Computed values

DD-r²SCANH gives a neutral Sc vacancy in ScAl4N5 in I-4m2 (50-atom cell) (remark: doubtful) a theoretical widest gap near the Fermi level of 1.766 eV. Experimentally, Sc0.20Al0.80N (wurtzite, P63mc) has a band gap of 5.4 eV (film, optical absorption). TASK predicts that SrCaSiO₄ in P2₁/m, No. 11 has a theoretical widest gap near the Fermi level of 7.182 eV and a theoretical gap between filled and empty levels of 7.182 eV. HSE06 gives the neutral tellurium vacancy (site 3 of 3) in Pb₄Cd₂Se₃Te₃ in Cm, No. 8 (36-site supercell) a theoretical widest gap near the Fermi level of 0.498 eV and a theoretical gap between filled and empty levels of 0.498 eV. HSE06 predicts that a neutral H vacancy (10-fold site) in La2PoH4 in R-3m (49-atom cell) has a theoretical widest gap near the Fermi level of 1.088 eV, a theoretical gap between filled and empty levels of 1.088 eV, a net spin moment of the cell of 1 μB and a largest spin moment on one atom of 0.091 μB.